{"compound": "ilmenite-type ZnSnO₃", "system": "(0001)-oriented surface, 14.0 Å thick film", "method": "PBEsol", "electron affinity (EA) [eV]": 5.06}
{"compound": "Cd1 S4 Zn3", "system": "(112̄0) slab, ~8 Å thick, indexed on the ordered crystal's axes, outermost S replaced by Te", "method": "r²SCAN", "electron affinity (EA) [eV]": 3.50}
{"compound": "GeBi2S2Te2", "space_group": "R3m", "system": "sheet, 1 layer", "method": "LDA", "remark": "doubtful", "electron affinity (EA) [eV]": 5.52}
{"compound": "A-type La₂O₃", "system": "(0001)-oriented surface, 12.4 Å thick film", "measured": "La2O3 (P-3m1): electron affinity 1.9 eV", "method": "revPBE", "electron affinity (EA) [eV]": 1.18}
{"compound": "Bi3 Sb1 Se1 Te5", "space_group": "#8", "system": "2D sheet, 2 monolayers", "method": "LDA", "remark": "doubtful", "electron affinity (EA) [eV]": 4.95}
{"compound": "rock-salt BaTe", "space_group": "Fm-3m", "system": "(110) surface, 12.5 Å film", "measured": "BaTe (cubic, Fm-3m): electron affinity 1.43 eV (298 K)", "method": "PBEsol", "electron affinity (EA) [eV]": 2.69}
{"compound": "Al5PAs3Sb", "space_group": "Imm2", "system": "(010) surface, 8.2 Å film", "method": "HSEsol", "electron affinity (EA) [eV]": 4.06}
{"compound": "NaLaOSe", "space_group": "R3m", "system": "(11-20) surface, 16.0 Å film", "method": "r²SCAN", "electron affinity (EA) [eV]": 1.96}
{"compound": "Mg2 O3 Zn1", "space_group": "#11", "system": "(100)-oriented surface, 5.1 Å thick film", "method": "r²SCAN", "electron affinity (EA) [eV]": 5.19}
{"compound": "Bi1 S3 Sb1", "space_group": "#8", "system": "2D sheet, 2 monolayers", "method": "PBEsol+D3", "remark": "doubtful", "electron affinity (EA) [eV]": 5.02}
{"compound": "Mo1 O8 V2", "system": "2D sheet", "method": "HSE06", "remark": "doubtful", "electron affinity (EA) [eV]": 6.99}
{"compound": "Hg1 S1 Se1 Zn1", "space_group": "#160", "system": "(112̄0)-oriented surface, 4.1 Å thick film", "method": "PBEsol", "electron affinity (EA) [eV]": 3.99}
{"compound": "Ga1 In1 Se1 Te1", "space_group": "#160", "system": "2D sheet, 2 monolayers", "method": "HSE06@PBE", "remark": "doubtful", "electron affinity (EA) [eV]": 4.72}
{"compound": "ZrTiO4", "space_group": "I41/a", "system": "(001) surface, 7.8 Å film", "method": "PBEsol", "electron affinity (EA) [eV]": 4.33}
{"compound": "layered perovskite K₂MnF₄", "system": "(001)-oriented surface, 19.7 Å thick film", "method": "rSCAN", "electron affinity (EA) [eV]": 0.66}
{"compound": "rutile (TiO₂)", "system": "(100)-oriented surface, 9.2 Å thick film", "measured": "TiO2 (rutile, P42/mnm): electron affinity 3.9 eV (approximate)", "method": "PBE+U", "electron affinity (EA) [eV]": 4.83}
{"compound": "Cd1 Cl4 Zn1", "space_group": "#12", "system": "2D sheet, 1L nanosheet", "method": "PBE+D3(BJ)", "electron affinity (EA) [eV]": 3.74}
{"compound": "Ga1 In1 P1 Sb1", "space_group": "#160", "system": "(112̄0)-oriented surface, 4.3 Å thick film", "method": "PBE+D3", "electron affinity (EA) [eV]": 3.70}
{"compound": "NaBiS2", "space_group": "Fdd2", "system": "(010) surface, 8.8 Å film", "method": "LDA", "electron affinity (EA) [eV]": 4.21}
{"compound": "SnGeSi4", "space_group": "Cm", "system": "(010) surface, 4.0 Å film, hydrogen-capped", "method": "WC", "electron affinity (EA) [eV]": 2.97}
{"compound": "BiSb3Te6", "space_group": "Cm", "system": "sheet, 2 layers", "method": "PW91", "electron affinity (EA) [eV]": 4.37}
{"compound": "scheelite ZrGeO₄", "system": "(001)-oriented surface, 5.3 Å thick film", "method": "PBEsol", "electron affinity (EA) [eV]": 3.82}
{"compound": "Janus PtSSe", "space_group": "P3m1", "system": "sheet, 1 layer", "method": "LDA", "remark": "doubtful", "electron affinity (EA) [eV]": 5.02}
{"compound": "Ga1 In1 N2", "space_group": "#160", "system": "(112̄0)-oriented surface, 8.5 Å thick film", "method": "vdW-DF-cx", "electron affinity (EA) [eV]": 4.58}
{"compound": "Cd2MgSeTe2", "space_group": "P3m1", "system": "(11-20) surface, 6.8 Å film", "method": "PBE", "electron affinity (EA) [eV]": 3.88}
{"compound": "WSSe", "space_group": "P-3m1", "system": "sheet, 3 layers", "method": "rev-vdW-DF2", "remark": "doubtful", "electron affinity (EA) [eV]": 4.51}
{"compound": "beta-Ga₂O₃", "system": "(100)-oriented surface, 6.0 Å thick film", "measured": "electron affinity 4 eV (single crystal, (100) face, photoemission spectroscopy)", "method": "HSE06@PBE", "electron affinity (EA) [eV]": 4.42}
{"compound": "Ga1 In2 P3", "space_group": "#156", "system": "(112̄0)-oriented surface, 4.1 Å thick film", "method": "PBE+D3", "electron affinity (EA) [eV]": 3.51}
{"compound": "Sb2 Se1 Te2", "system": "2D sheet", "method": "TPSS", "remark": "doubtful", "electron affinity (EA) [eV]": 4.21}
{"compound": "As5 Ga1 In4", "space_group": "#160", "system": "(112̄0)-oriented surface, 8.5 Å thick film", "method": "WC", "electron affinity (EA) [eV]": 3.90}
{"compound": "In3 S1 Se2", "space_group": "#8", "system": "2D sheet, 1L nanosheet", "method": "PBE+D3(BJ)", "remark": "doubtful", "electron affinity (EA) [eV]": 4.32}
{"compound": "NaCl-type BaSe", "system": "(001)-oriented surface, 13.1 Å thick film", "measured": "BaSe (cubic, Fm-3m): electron affinity 0.95 eV (298 K)", "method": "PBEsol", "electron affinity (EA) [eV]": 2.50}